DFT results

Q: What does hybrid DFT (HSE06) give for Sr3Y2O6 (I4/mmm)?
A: The calculated bandgap is 4.08 eV.

Task: estimate the hybrid DFT (HSE06) result for Sr3B2N4 (Pm-3m, no. 221).
Answer: calculated bandgap 3.03 eV

Task: estimate the DFT (r2SCAN) result for Co2AlSi (Fm-3m).
Answer: calculated bandgap 0.00 eV

Task: estimate the GW (G0W0 from r²SCAN) result for Tl2HgSnTe4 (I-42m, no. 121).
Answer: calculated bandgap 0.62 eV

Q: What does hybrid DFT (HSE06) give for CuAu-I ordered InGaAs2 (P-4m2)?
A: The calculated bandgap is 0.71 eV.
When Ga0.5In0.5As (alloy, F-43m) is measured, the band gap is 0.72 eV (polycrystal, 300 K, direct, n = 5e16 to 2.5e18 cm-3, photoconductivity).

Q: What does DFT (r2SCAN) give for SnIrO4 (Cmmm)?
A: The calculated bandgap is 0.00 eV.

Task: estimate the hybrid DFT (HSE06) result for Zn2TeS (Cm).
Answer: calculated bandgap 2.11 eV
Experiment gives ZnS0.5Te0.5 (alloy) a band gap of 2.36 eV.

Task: estimate the r²SCAN+rVV10 result for C2H9P2O6N (P-1, no. 2).
Answer: calculated bandgap 6.35 eV

Task: estimate the DD-RSH-CAM with spin-orbit coupling result for ScInS2 (P63/mmc, no. 194).
Answer: calculated bandgap 0.95 eV

Q: What does DFT (r2SCAN) give for V5Ge4 (Pnma)?
A: The calculated bandgap is 0.00 eV.

Q: What does hybrid DFT (HSE06) give for Mn2FeTaO6 (R3, no. 146)?
A: The calculated bandgap is 3.01 eV.

Q: What does r²SCAN+U+rVV10 give for TiV2O4 (Fd-3m, no. 227)?
A: The calculated bandgap is 1.30 eV.

Task: estimate the r²SCAN+D4 result for LaAsP4 (P21/m).
Answer: calculated bandgap 0.27 eV

Task: estimate the DD-r²SCANH with spin-orbit coupling result for sulvanite Cu3VS4.
Answer: calculated bandgap 2.14 eV
As measured, it has an optical gap of 1.3 eV (at an unstated temperature, by infrared absorption).

Task: estimate the DFT (r2SCAN) result for HfVW (Imma, no. 74).
Answer: calculated bandgap 0.00 eV

Q: What does G0W0 with spin-orbit coupling give for CaLa2Te4 (I-42d, no. 122)?
A: The calculated bandgap is 1.97 eV.